{"formula": "Al₃Ga₂P₄Sb", "sg": "Imm2", "xc": "HSE", "theoretical widest band gap in the vicinity of the Fermi level [eV]": 1.374, "theoretical E_gap (HOMO-LUMO) [eV]": 1.374}
{"formula": "VNa₂KO₄", "sg": "I4̄2m", "case": "Hg atom occupying a Na lattice site (Hg_Na), 1 in every 8 substituted", "xc": "GGA-PBEsol", "ΔE_sub [eV]": 3.6}
{"formula": "Ga₃Y₇N₂", "sg": "P2/m", "case": "Cd atom occupying a Ga lattice site (Cd_Ga) (16-fold site), 1 in every 6 substituted", "xc": "r²SCAN", "ΔE_sub [eV]": 0.6}
{"formula": "YRhGa", "sg": "Pnma", "case": "neutral Ga-on-Rh antisite, 24-atom cell", "xc": "SG4", "D(E) averaged from about 0.4 eV below to about 0.4 eV above E_F [states/eV per atom]": 0.554}
{"formula": "aluminum tetraoxycarbide", "sg": "Cmc2₁", "xc": "GGA-PBEsol", "E_form [eV/atom]": -2.3, "measured": "formation enthalpy -2303 kJ/mol (powder, 298.15 K, vapour pressure measurements)"}
{"formula": "VMo₃S₅Se₃", "sg": "Pm", "case": "neutral vacancy on the Mo sublattice (v_Mo) (site 1 of 3), 24-atom supercell, elemental reference states", "xc": "MACE-MPA-0 (machine-learned potential)", "remark": "doubtful: it includes the strain energy of another functional's geometry", "E_form [eV]": 4.5}
{"formula": "(100) WTaO₄ surface", "sg": "Pmn2₁", "case": "film thickness 5.5 Å", "xc": "HSE", "theoretical smallest valence-to-conduction band gap at the same k-point [eV]": 0.990}
{"formula": "TiSr₆O₈", "sg": "Fm3̄m", "xc": "DFT-LDA", "theoretical widest band gap in the vicinity of the Fermi level [eV]": 3.290, "theoretical E_gap (HOMO-LUMO) [eV]": 3.290}
{"formula": "FeReP", "case": "(010) slab, approximately 8 Å thick", "xc": "MS-PBEl", "D(E) averaged from about 0.2 eV below to about 0.2 eV above E_F [states/eV per atom]": 0.697, "spin polarisation near the Fermi level [%]": -10.98, "highest spin moment of any atom [Bohr magnetons]": 1.901}
{"formula": "YAgSnPbS4", "sg": "P2/m", "xc": "GGA-PBEsol", "E_form [eV/atom]": -0.9}
{"formula": "Ti3Ru2Pt", "sg": "P4/mmm", "case": "(101) surface, 8.8 Å film", "xc": "r²SCAN+rVV10+SOC", "electron work function [eV]": 3.7}
{"formula": "SnSc₄Mg₂Si₃", "sg": "Amm2", "xc": "PET-OMat-S (machine-learned potential)", "G_VRH [GPa]": 50.89, "Young's modulus (Voigt–Reuss–Hill average) [GPa]": 126.1, "Γ-point frequency of the computational cell's topmost phonon branch [cm⁻¹]": 397.0, "mixing energy relative to MgSc₂Sn₂ and MgSc₂Si₂ in the P4/mbm structure [meV per atom]": 24.84, "Poisson's ratio (Voigt–Reuss–Hill average)": 0.239, "aggregate compressional wave velocity V_P [km s⁻¹]": 6.419}
{"formula": "(112̄0) GaMnInF₆ surface", "sg": "P312", "case": "film thickness 5.4 Å", "xc": "r²SCAN+rVV10", "E_vac − E_VBM [eV]": 5.8}
{"formula": "In2VO5", "sg": "Cmcm", "case": "(010) surface, 10.7 Å film", "xc": "r²SCAN", "D(E) averaged from about 0.2 eV below to about 0.2 eV above E_F [states/eV per atom]": 0.112, "spin polarisation near the Fermi level [%]": 88.52, "highest spin moment of any atom [Bohr magnetons]": 1.274}
{"formula": "(110) GaZnIrTi surface", "sg": "F4̄3m", "case": "film thickness 6.5 Å", "xc": "r²SCAN+SOC", "remark": "doubtful: it includes the strain energy of another functional's geometry", "surface energy [J m-2]": 1.6}
{"formula": "chalcopyrite ZnSiAs2", "sg": "I-42d", "case": "Hg substituting for Zn, 1 in 16", "xc": "SOGGA", "remark": "doubtful: it includes the strain energy of another functional's geometry", "ΔE_sub [eV]": 0.7}